First-principles data

compound & space group & system & experimental value & theory & calculated smallest valence-to-conduction band gap at the same k-point [eV] \\
\hline
CaCl2-type calcium dibromide & Pnnm & - & - & DFT-r2SCAN & 5.189 \\
MgSnO2 & P4mm & at 2 GPa & - & HSE06+D3(BJ) & 2.614 \\
silicon(IV) oxide & Cm & - & SiO2 (P42/mnm): optical gap 8.75 eV (single crystal, 290 K, optical absorption threshold) & PBE0@PBE & 8.070 \\
copper silver sulfide & Cmcm & at 5 GPa & AgCuS (room-temperature orthorhombic (beta), Cmc21) at ambient pressure: band gap 1.25 eV (powder, 300 K, diffuse reflectance) & DFT (LDA) & 0.675 \\
3C-germanium carbide & - & +2% biaxial strain in the (001) plane & - & revPBE+D3(BJ) & 3.729 \\
KBe2BO3F2 & R32 & started as R32 & optical gap 8.43 eV (UV absorption edge) & PBE0@PBE & 8.837 \\
AuCuO4Cl2 & - & 2D sheet & - & DFT-r2SCAN & 1.018 \\
strontium nitride hydride & R-3m & on the lattice of Sr2NF & - & HSE06@PBE & 2.899 \\
YIn3O6 & R3 & - & - & HSE06@PBE & 3.537 \\
Sr2OBr2 & Cmmm & - & - & HSE06@PBE & 4.833 \\
In6TeS5 & - & sheet, +1.5% uniaxial strain along a shortest lattice vector, other dimensions held & - & r2SCAN+rVV10 & 2.312 \\
WZ indium monoarsenide & - & - & InAs (wurtzite, P63mc): band gap 0.44 eV (nanostructure, 300 K, polarized photocurrent spectroscopy) & B3PW91 & 0.531 \\